Computed values

trigonal TiZr<sub>5</sub>N<sub>6</sub> (P-3m1), neutral vacancy on the nitrogen sublattice (site 2 of 3), relative to the pure elements, supercell of 36 atoms; r2SCAN; formation energy: 3.17 eV
(110) tetragonal Al<sub>2</sub>Cu<sub>4</sub>TiSc surface (I4<sub>1</sub>/amd), slab thickness = 4.3 Å; r2SCAN; density of states within about 0.2 eV of the Fermi level: 0.775 states/eV per atom
BaNb2O6 (Pbam), Ru substituting for Nb, 1 in 8; HISS; calculated widest gap near the Fermi level: 3.530 eV; calculated gap between filled and empty levels: 3.530 eV; net spin moment of the cell: 3 μB; largest spin moment on one atom: 1.814 μB [measured: undoped BaNb2O6 (C2221): band gap = 3.77 eV (powder, diffuse reflectance)]
Sr3Ta2O8 (R-3m), neutral O vacancy (2-fold site), 52-atom cell, from the pure elements; r2SCAN+rVV10; formation energy: 5.81 eV